DFT results

| formula | symmetry | case | method | result | experiment |
|---|---|---|---|---|---|
| Sm₄Fe₃PdO₁₂ | P2₁/c | - | r2SCAN meta-GGA | energy of formation -2.62 eV per atom | - |
| LaMnO₃ | Pnma | double counting: following, kelvin: 600 | PBEsol+DMFT at 600 K, paramagnetic | gap of the paramagnet by DMFT 0.0 eV; paramagnet's largest lasting local moment along one axis by DMFT 3.9 μB; largest instantaneous local moment along one axis by DMFT 4.01 μB | LaMnO3 (perovskite, Pnma): band gap = 1.1 eV (optical measurements) |
| Ta3Cu2Si2 | I4/mmm | - | DFT (PBE) | net moment 0.00 μB per atom | - |
| ReRuSiP | Pmc21 | - | r2SCAN meta-GGA | volume 13.6 Å³ per atom | - |
| Ca₂TiGeO₆ | R3 | - | HSE06 hybrid DFT | volume 11.8 Å³ per atom | - |
| SrBe(CN2)2 | I-42d | - | DD-r2SCANH with spin-orbit coupling | excess of the least direct gap over the band gap by DD-r2SCANH 0.15 eV | - |
| Ge₂HS₄Cl | P1 | - | r2SCAN+D4 | energy of formation -0.47 eV per atom | - |
| BeThF₆ | I4̄ | - | PBE0 | volume 15.5 Å³ per atom | - |
| Si₃H₃OBr₇·2H₂O | P1 | - | r2SCAN meta-GGA | net moment 0.00 μB per atom | - |
| Tl₂Ni₃F₈ | R3̄m | - | r2SCAN+rVV10 | density 6.02 g/cm³; energy above competing phases 69 meV/atom; cohesive energy 4.16 eV/atom | - |
| VMo₄AlC₄ | R3m | no spin | r2SCAN meta-GGA | bulk modulus 276 GPa | - |
| Lu₃O₄F | C2/c | - | r2SCAN meta-GGA | energy of formation -3.78 eV per atom | - |
| Cs₄Pb₉ | I4mm | - | r2SCAN with spin-orbit coupling | spin splitting at the valence edge in r2SCAN 0.000 meV; Rashba coefficient of the valence edge in r2SCAN 0.04 eV Å; spin splitting at the conduction edge in r2SCAN 33 meV; Rashba coefficient of the conduction edge in r2SCAN 0.20 eV Å; share of the conduction edge's spins on one axis in r2SCAN 50 % | - |
| Na2NiF5 | C2/c | - | r2SCAN+U | volume 12.2 Å³ per atom | - |
| KPt2ScO6 | P-31m | - | r2SCAN meta-GGA | volume 16.3 Å³ per atom | - |
| TiVC₂ | R3̄m | - | derived from the RPA on formation and cohesion (on PBEsol's orbitals) | heat of formation per weight by the RPA 2.270 kJ/g | - |
| MnCr₂O₈ | P1̄ | element: Li | derived from the filling of voids (a learned potential's choice of filling) | capacity on filling it with Li 91 mAh/g | - |
| CrVMo₂O₆ | R3 | - | r2SCAN+U | volume 10.9 Å³ per atom | - |
| Ni₂Mn₃O₆ | C2 | - | r2SCAN+U | net moment 0.00 μB per atom | - |
| Rb₅KO₃ | Amm2 | - | HSE06 hybrid DFT | computed band gap 3.03 eV | - |
| Na₂LuBiO₄ | I4̄m2 | - | HSE06 hybrid DFT | computed band gap 2.59 eV | - |
| CaCdB2O5 | Pc | - | r2SCANh | net moment 0.00 μB per atom | - |
| Bi2Sn2Se5 | P-3m1 | - | r2SCAN+rVV10 | density 6.90 g/cm³; energy above competing phases 18 meV/atom; cohesive energy 3.28 eV/atom | Bi2Sn2Se5 (orthorhombic): density = 6.7046 g/cm³ (calculated from X-ray cell) |
| LuPaO4 | I41/amd | - | r2SCAN meta-GGA | volume 12.6 Å³ per atom | - |